Simulation summary

In the lab, O2 Ti1 (rutile, P42/mnm) shows a mean surface energy of 2.2 J/m² (anhydrous surface). Calculations on the hexagonal O2 Ti1(112̄0) surface in P6₂22 (9.5 Å film) with r2SCAN+D3(BJ)-ATM (remark: doubtful: it includes the strain energy of another functional's geometry) yield a surface energy γ of 0.73 J m-2.

With r²SCAN, we obtain for Cu_Ni in rhombohedral Ni1 O1 in R3̄m (1 in 14) a total spin magnetic moment of the cell of 1 Bohr magnetons and a maximum site-projected spin moment of 1.573 Bohr magnetons.

With GGA-PBEsol, we obtain for the rhombohedral C1 Sn1 Te1 Zn1(112̄0) surface in R3m (3.8 Å film) an average nearest-neighbor distance of 2.130 Å, a z_max − z_min of the slab's atomic positions of 2.863 Å and a shortest interatomic distance of 1.948 Å.

With GGA-PBEsol, we obtain for the (11-20) surface of InY2AlN4 in P3m1 (3.6 Å film) a surface energy γ of 1.10 J m-2.

With DFT-LDA, we obtain for the 3C-SiC(1 1 0) surface (15.5 Å film, hydrogen-capped) an electron affinity of 3.55 eV.

Calculations on the monoclinic ordered Ge₀.₅Si₀.₅O₂(0 0 1) surface in P2/c (4.7 Å film) with MACE-MPA-0 (machine-learned potential) yield a surface energy γ of 0.62 J m-2.

In experiments on ZrN (Fm-3m), the work function is 3.9 eV. Calculations on the rocksalt ZrN(1 1 0) surface (8.0 Å film) with AM05 yield a work function φ of 2.19 eV.

With SevenNet-l3i5 (machine-learned potential), we obtain for monoclinic Ge1 Ni1 Ru1 Si1 in P2₁ (remark: without LO-TO splitting) a top zone-centre optical mode of 355 1/cm.

With GGA-PBE, we obtain for the trigonal ordered Cd₀.₅Hg₀.₅S(112̄0) surface in P3m1 (4.2 Å film) an electron affinity of 4.07 eV.

Calculations on monoclinic Al2 B1 Ga3 In4 Sb10 in C2 with r²SCAN yield a mean bond length at the Ga site for 4-fold coordination of 2.667 Å and a mean bond length at the B site for 4-fold coordination of 2.374 Å.

Calculations on monoclinic N7 O1 Si6 in Pm (close pair) with r²SCAN yield a computed widest DOS gap near the Fermi level EF of 3.045 eV and a computed E_LUMO − E_HOMO of 3.045 eV.

With GGA-PBE, we obtain for V_Cu× (site 2 of 2) in tetragonal ordered CuAl₀.₅Ga₀.₅S₂ in I4̄ (32-atom cell) (remark: doubtful: the moment doesn't fit the electron count, so bands are partly filled on this k-mesh) a total spin magnetic moment of the cell of 0.668 Bohr magnetons and a maximum site-projected spin moment of 0.067 Bohr magnetons.

Calculations on P_Se (next to 3 W) in trigonal S3 Se1 Ta1 W1 in P3m1 (1 in 6) with r2SCAN+D3(BJ) yield a DOS near EF (about ±0.4 eV) of 0.416 states/eV per atom.

With PBE+D3(BJ), we obtain for a sheet of MoReS4 in Cm (1 layer) a work function φ of 4.47 eV.

Calculations on the CuAu-type NiPt(1 1 0) surface (3.8 Å film) with GGA-PBEsol yield a net spin moment of 0.58 μB per atom.

With WC, we obtain for the trigonal Al1 Ga2 P3(112̄0) surface in P3m1 (3.9 Å film) a computed minimum direct energy gap of 2.098 eV.

When AlSb (F-43m) is measured, a = 6.136 Å (sphalerite, 298 K) and the density is 4218 kg/m³ (298 K). With GGA-PBEsol, we obtain for cubic AlSb an a-axis lattice constant of 6.155 Å, a volumetric mass density of 4.236 g/cm^3, an average nearest-neighbor distance of 2.665 Å and a shortest interatomic distance of 2.665 Å.

In experiments on bulk Na1 Sb1 Te2 (alloy, Fm-3m), the band gap is 0.47 eV. Calculations on the rhombohedral Na1 Sb1 Te2(112̄0) surface in R3̄m (8.7 Å film) with GGA-PBEsol yield a computed VBM–CBM gap of 0.86 eV.

Calculations on Sn_Mn (site 1 of 2) in tetragonal spinel Mn₃O₄ (1 in 12) with GGA-PBE yield a computed E_LUMO − E_HOMO of 0.000 eV.

With GGA-PBE, we obtain for fluorite-type PtGa₂ in Fm3̄m (remark: doubtful) a DOS near EF (about ±0.4 eV) of 0.456 states/eV per atom.

Calculations on Nb_V in rhombohedral C2 Ga1 V1 in R3m (1 in 7) with GGA-PBEsol yield an average bond length at the dopant site (4 nearest neighbors) of 2.046 Å and a lattice volume change on a per-atom basis of 1.473 %.

With r²SCAN, we obtain for RuIr in R-3m an a-axis lattice constant of 2.700 Å, a lattice constant c of 13.24 Å, a volumetric mass density of 17.48 g/cm^3, an average nearest-neighbor distance of 2.700 Å and a shortest interatomic distance of 2.700 Å.

With GGA-PBEsol, we obtain for the orthorhombic ordered NiSi₀.₅Ge₀.₅(0 1 0) surface in Pmc2₁ (11.3 Å film) an average nearest-neighbor distance of 2.283 Å, a z_max − z_min of the slab's atomic positions of 9.870 Å and a shortest interatomic distance of 2.215 Å.

With HSEsol, we obtain for Rb2Au2IBr5 in P1 a computed VBM–CBM gap of 0.69 eV.

With EAM (force field), we obtain for W2Mo5 in C2/m a cell volume per atom of 15.8 Å^3/atom.

Calculations on tetragonal Al1 Co2 Fe3 in P4/mmm with GGA-PBEsol yield an a-axis lattice constant of 2.782 Å and a lattice constant c of 8.696 Å.

With PET-OMAD-S (machine-learned potential), we obtain for the orthorhombic ordered NbAs₀.₅P₀.₅(1 0 0) surface in Imm2 (5.1 Å film) a surface energy γ of 2.57 J m-2.

Calculations on monoclinic Hf1 S8 Ta1 Zr2 in P2 with optB88-vdW yield a computed VBM–CBM gap of 0.00 eV.

With LAK, we obtain for V_Nb× in L21 NbFe₂Al (32-atom cell, from the pure elements) (remark: doubtful: it includes the strain energy of another functional's geometry) an E_form of 3.26 eV.

Calculations on a neutral Cu interstitial in 1T-TiSe2 in P-3m1 (27-atom cell, from the pure elements) with PET-MAD-S 1.6 (machine-learned potential) (remark: doubtful: it includes the strain energy of another functional's geometry) yield an E_form of 0.16 eV.

Calculations on V_Cs× in cubic ordered Cs₀.₂₅K₀.₇₅I₀.₂₅Br₀.₇₅ in Pm3̄m (32-atom cell) with r²SCAN yield an average outward relaxation of the first-neighbor shell around the defect of -0.029 Å and a largest atomic shift in the host crystal of 0.066 Å.

With GGA-PBE, we obtain for Sn substituting for Nb in WC-type NbN in P-6m2 (under +0.75% of biaxial strain in the (0001) plane, 5.56% Sn) (remark: doubtful) a DOS near EF (about ±0.4 eV) of 0.162 states/eV per atom.